First-principles data

Calculations on Hf2Co7 (space group C2/m) with rMS-RPBEl yield a total magnetic moment per atom of 1.03 μB/atom. With HSE12s, we obtain for Cr2PdTe6 (space group No. 162) (+1% uniaxial strain parallel to [11-20]) a total magnetic moment per atom of 0.58 μB/atom. With vdW-DF-cx, we obtain for Rb2MgMnF6 (space group No. 225) (in the ferromagnetic phase) a total magnetic moment per atom of 0.50 μB/atom. With HISS, we obtain for CoPdAu2In (space group No. 156) (+2% axial strain along [0001] at fixed cross-section) a total magnetic moment per atom of 0.00 μB/atom. Calculations on MnRu3Ga4 (space group No. 123) with AM05 yield a total magnetic moment per atom of 0.31 μB/atom. Experiment gives unstrained MnAlGe (Cu2Sb type, P4/nmm) a saturation moment per atom of 0.567 μB (spontaneous moment). Calculations on Cu2Sb-type manganese aluminum germanide (-1% uniaxial strain parallel to [100]) with DFT-HSE06 yield a total magnetic moment per atom of 1.18 μB/atom. In experiments on Co0.5Mn0.5B (alloy, Pnma) at ambient pressure, the saturation moment per atom is 0.4245 μB (VSM). Calculations on MnCoB2 (space group Pmc21) (at 6 GPa) with DFT-r2SCAN yield a total magnetic moment per atom of 0.56 μB/atom. Calculations on Fe8Al3 (space group R-3m) (spins ferromagnetic) with DFT-r2SCAN yield a total magnetic moment per atom of 1.76 μB/atom. Calculations on PdCo2PtIn2 (space group No. 156) with DFT-r2SCAN (remark: doubtful: the cells may differ in a second way, such as a distortion that only some of them made, so their differences needn't come from the stated change) yield a total magnetic moment per atom of 0.61 μB/atom. Calculations on Pd3CoPtNi7 (space group No. 25) with DFT-HSE06 yield a total magnetic moment per atom of 0.81 μB/atom. With DFT-PBEsol, we obtain for NiCuPt (space group Imma) (at 4.5 GPa) a total magnetic moment per atom of 0.19 μB/atom. Calculations on Li2MnCl4 (space group No. 121) (+0.8% equibiaxial strain in (001)) with DFT-r2SCAN yield a total magnetic moment per atom of 0.71 μB/atom. Calculations on Mn2Au10AlIn (space group No. 139) (in the ferromagnetic phase) with DFT (LDA) yield a total magnetic moment per atom of 0.60 μB/atom. Calculations on D019 Fe3Ga (space group P63/mmc) (spins up-up-down) with TM yield a total magnetic moment per atom of 0.31 μB/atom. Experiment gives unstrained FeCo2Ge (full-Heusler, Fm-3m) a saturation moment per atom of 1.385 μB. With PBEsol+SOC, we obtain for Heusler FeCo2Ge (space group Fm-3m) (-3% biaxial strain in the (110) plane) a total magnetic moment per atom of 1.31 μB/atom. Experimentally, Fe2O3 (γ (maghemite)) has a saturation moment per atom of 0.478 μB (0 K). Calculations on post-perovskite Fe2O3 (space group Cmcm) with DFT (LDA) yield a total magnetic moment per atom of 1.41 μB/atom. With HISS, we obtain for RhCo3Ag2 (space group Amm2) a total magnetic moment per atom of 1.25 μB/atom. Calculations on MnCr2O8 (space group P-3) (spins 120° spiral) with rev-vdW-DF2 yield a total magnetic moment per atom of 0.00 μB/atom. With MS1, we obtain for orthorhombic MnCoSi (space group Pnma) (+1% biaxial strain in the (001) plane) a total magnetic moment per atom of 1.27 μB/atom. With revTPSS, we obtain for Fe2AlSe2 (space group No. 139) a total magnetic moment per atom of 1.14 μB/atom. Calculations on UAu2Si2 (space group No. 129) with DFT-r2SCAN (remark: not the ground state) yield a total magnetic moment per atom of 0.54 μB/atom. With DFT-PBEsol, we obtain for FePt2Ga (space group No. 139) (-1% uniaxial strain parallel to [001]) a total magnetic moment per atom of 0.82 μB/atom. Calculations on MnFe2Al3 (space group No. 65) (P = 8 GPa) with DFT (LDA) yield a total magnetic moment per atom of 0.47 μB/atom. With optB86b-vdW, we obtain for Sr2Mn4Si3Ge (space group Amm2) a total magnetic moment per atom of 0.76 μB/atom.